[LDA] wurtzite MgTe, under +3% shear between [11-20] and [1-100]: calculated smallest direct gap = 2.060 eV; vs measured: unstrained MgTe (β, wurtzite, P63mc): band gap 3.49 eV (direct)
[HSE06] chalcopyrite ZnSiN2, pressure: 3 GPa: calculated smallest direct gap = 4.781 eV
[r2SCAN] Cs3TeO4F (P-43m, No. 215): calculated smallest direct gap = 3.851 eV
[HSE06] CaSe (P63/mmc, No. 194): calculated smallest direct gap = 3.557 eV; vs measured: CaSe (NaCl type, Fm-3m): smallest direct gap 4.9 eV (single crystal, 2 K, direct gap at X point)
[HSE06] elpasolite Cs2AgBiCl6, under biaxial strain of -1.6% in the (001) plane: calculated smallest direct gap = 3.783 eV
[evGW0@r2SCAN] Al2PAs (P21/m, No. 11): calculated smallest direct gap = 1.008 eV
[HSE06+D3] HfSe2 (R-3m), +3% biaxial strain in the (0001) plane: calculated smallest direct gap = 2.313 eV, energy relative to the unstrained cell = 18.63 meV/atom, mean in-plane stress, positive in tension = 3.693 GPa; vs measured: unstrained HfSe2 (1T, P-3m1): smallest direct gap 2.02 eV (reflectivity)
[HISS+SOC] Mg5CdS2Se4 (P1, No. 1): calculated smallest direct gap = 3.790 eV, hole mass (harmonic mean over directions) = 0.564 m_e
[r2SCAN0] InAlSb2 (P3m1, No. 156), under biaxial strain of -1.5% in the (0001) plane: calculated smallest direct gap = 1.986 eV
[GLLB-SC] TiSiC2 (P3m1), at 3 GPa: calculated smallest direct gap = 2.074 eV
[r2SCAN] Zn2Cd2SSe2Te (Amm2): calculated smallest direct gap = 0.849 eV
[HSE06] beta-BeO, pressure: 5 GPa: calculated smallest direct gap = 9.306 eV; vs measured: BeO (P63mc) at ambient pressure: band gap 10.5 eV (300 K, average over anisotropy)
[HSE12s] scheelite-type HfSiO4, under biaxial strain of +2.4% in the (110) plane: calculated smallest direct gap = 6.967 eV
[HSE06] MgScInS4 (Imma, No. 74): calculated smallest direct gap = 1.704 eV
[DSH] MgZn2CdS2Se2 (Pm, No. 6): calculated smallest direct gap = 3.249 eV
[B1WC] SnPbSi2O8 (C2/m, No. 12), keeping the SnGeSi2O8 lattice: calculated smallest direct gap = 4.148 eV